Calculated properties

At the MACE-MPA-0 (machine-learned potential) level, tetragonal Al4Co5 (space group I4/mmm, tetragonal) shows an average volume per atom of 12.1 A^3/atom.

According to r2SCAN meta-GGA, cubic RuNbLiGe (space group F-43m, cubic) has an average volume per atom of 14.1 A^3/atom.

According to PET-OMat-S+D3(BJ) (machine-learned potential), trigonal S (space group P3_221, trigonal) (+0.5% [0001] uniaxial strain) has an average volume per atom of 23.4 A^3/atom. In experiments on unstrained S (Fddd), the volume is 25.76 Å³/atom (298 K, diffraction).

According to MACE-MPA-0 (machine-learned potential), orthorhombic NiCoNb (space group Cmcm, orthorhombic) has an average volume per atom of 13.2 A^3/atom.